1. ZrCuSiAs in P4/nmm: isotropic Eliashberg theory in PBEsol superconducting transition temperature from isotropic Eliashberg theory 0.0 K
2. WVLiO$_{6}$ in R3: r²SCAN+rVV10 V/N 10.7 A^3/atom
3. K2Mg2BiSb2 in P4/nmm: r²SCAN, for the best-conducting or the mean polarisation lowest plasmon energy for the electric field along the most conductive direction or averaged over directions 1.94 eV
4. orthorhombic CuSrO$_{2}$: rev-vdW-DF2 total magnetic moment per atom 0.00 Bohr magnetons per atom
5. CdLi$_{4}$As$_{2}$ in R3m: r²SCAN+rVV10 V/N 16.7 A^3/atom
6. NiLuCa in Pmmn: r²SCAN hyperbolic bandwidth 0.00 eV, chroma 8, CIE L* 81, a* 0.00, b* value 8, minimum plasma energy over polarizations 2.40 eV
7. FeGeSe2 in Pmn21: r²SCAN conduction-band effective mass 3.20 m_e
8. otavite (CdCO$_{3}$): r²SCAN ΔE$_{f}$ -1.51 eV per atom [measured: formation enthalpy = -750.6 kJ/mol (otavite, 298 K)]
9. Ti$_{4}$PbCl$_{4}$ in P$\bar{3}$m1: r²SCAN, for the best-conducting or the mean polarisation lowest plasmon energy for the electric field along the most conductive direction or averaged over directions 4.57 eV
10. Pb(SCN)2 in C2/c, gap: own, wavelength: 589, thickness: 500: r²SCAN computed blueshift of the optical absorption onset from the electronic band gap 0.11 eV, computed E$_{P}$ at the smallest direct gap 1.40 eV, spread in the absorption edge across light polarizations 0.24 eV, absorption coefficient at 589 nm 0.00 per μm, maximum theoretical power conversion efficiency (PCE) of a solar absorber layer 500 nm thick 3.9 %, refractive index at a wavelength of 589 nm 2.56
11. SbOCl in C2/m: HSE06+D3 ΔE$_{f}$ -1.20 eV per atom [measured: SbOCl (P21/c): formation enthalpy = -374 kJ/mol (298.15 K)]
12. FeTlS$_{2}$ in I$\bar{4}$m2: r²SCANh band gap calculated with the r2SCANh hybrid functional 1.57 eV, minimum direct gap minus fundamental gap from r2SCANh 0.42 eV
13. SnLi in P2$_{1}$3: r²SCAN total magnetic moment per atom 0.00 Bohr magnetons per atom
14. LuNiP in P-6m2: r²SCAN mass per unit volume 9.18 g/cm³, E$_{hull}$ (compound itself excluded from the hull) -72 meV atom⁻¹, cohesive energy per atom 5.42 eV per atom, D(E$_{F}$) 0.41 per eV per atom
15. CoLiO2 in R3m, #160: r²SCAN+U V/N 8.2 A^3/atom [measured: CoLiO2 (R-3m): volume = 8.06 Å³/atom (diffraction)]
16. Na3SbSe3 in P213: r²SCAN mass per unit volume 3.88 g/cm³, E$_{hull}$ (compound itself excluded from the hull) -21 meV atom⁻¹, cohesive energy per atom 2.90 eV per atom
17. LaGeSi in I4$_{1}$md: PBEsol logarithmic average phonon frequency ω$_{log}$ 13.4 meV, defect-free London length λ$_{L}$ 51 nm, ξ$_{clean}$ 121 nm, relative spread of the superconducting gap Δ$_{k}$ across the Fermi surface 30 %, electron–phonon coupling constant times mean square phonon energy 282 meV²
18. Pb$_{2}$MgCa in P4/mmm: PBEsol mass per unit volume 7.44 g/cm³, D(E$_{F}$) 0.40 per eV per atom
19. AlAcGeO$_{5}$ in Pbam: r²SCAN computed band gap 3.36 eV
20. mullite-type Ga$_{4}$Bi$_{2}$O$_{9}$: r²SCAN electron density-of-states effective mass 0.71 m_e, electron effective mass in the lightest direction 0.48 m_e, m*$_{e}$ along the heaviest axis 1.38 m_e, interband spacing to the next-higher band at the electron band edge 1.07 eV, hole DOS mass 9.17 m_e, m$_{h}$* along the lightest direction 2.66 m_e
21. Y$_{4}$N$_{2}$Te$_{3}$ in C2/m: r²SCAN mass per unit volume 5.57 g/cm³, E$_{hull}$ (compound itself excluded from the hull) 46 meV atom⁻¹, cohesive energy per atom 5.43 eV per atom
22. Sn$_{4}$Co$_{4}$Pa$_{3}$Th in I$\bar{4}$2m: r²SCAN minimum over directions of the r2SCAN phonon-limited resistivity ρ at 300 K 189.56 micro-ohm cm, r2SCAN electrical resistivity anisotropy ratio (max/min) 1, ρ$_{ph}$(77 K) from Ziman's formula with r2SCAN 41.37 micro-ohm cm, r2SCAN phonon-limited TCR at 300 K 0.342 % per K, electron transport lifetime τ$_{tr}$ at 300 K (Drude model, r2SCAN) 6.7 fs, r2SCAN plasma frequency 1.97 eV
23. InCl in Cmcm: rev-vdW-DF2 total magnetic moment per atom 0.00 Bohr magnetons per atom
24. RbF$_{2}$ in I4/mmm: r²SCAN V/N 19.8 A^3/atom
25. SrS3 in P-421m: HSE06+D3 computed minimum direct band gap 2.56 eV, mass per unit volume 3.62 g/cm³, E$_{hull}$ (compound itself excluded from the hull) 5 meV atom⁻¹
26. alpha-PbF2 in Pnma: HSE06 computed band gap 5.57 eV [measured: PbF2 (Fm-3m): band gap = 5.84 eV (298 K, reflectance)]
27. PbBr$_{2}$ in R$\bar{3}$m: r²SCAN+rVV10 mass per unit volume 5.78 g/cm³, E$_{hull}$ (compound itself excluded from the hull) 39 meV atom⁻¹, cohesive energy per atom 3.04 eV per atom [measured: PbBr2 (Pnma): density = 6.66 g/cm³ (298 K), cohesive energy = 2.42 eV per atom (heats of formation)]
28. PdRb$_{2}$I$_{2}$Br$_{4}$ in I4/mmm: r²SCAN+rVV10 conduction-band effective mass 0.16 m_e
29. IrBiBr$_{6}$ in R3: optB86b-vdW V/N 30.6 A^3/atom
30. NbKN$_{2}$ in Pna2$_{1}$: AMSET (r²SCAN's bands fitted to HSE06's, with spin-orbit coupling) AMSET carrier mobility at a p-type doping level of 10¹⁹ cm⁻³ and T = 300 K 30 cm²/(V s), 1/τ$_{POP}$ (holes, pure crystal, 300 K) 33.2 per ps, polar optical phonon (POP) fraction of intrinsic hole scattering at 300 K 90 %
31. Li6Pt7Al16 in Fm-3m, wavelength: 633, thickness: 10: PBEsol, from the optical spectrum free-carrier plasma energy 3.81 eV
32. CaLi$_{3}$C$_{2}$ in P4/mmm: PBEsol total magnetic moment per atom 0.00 Bohr magnetons per atom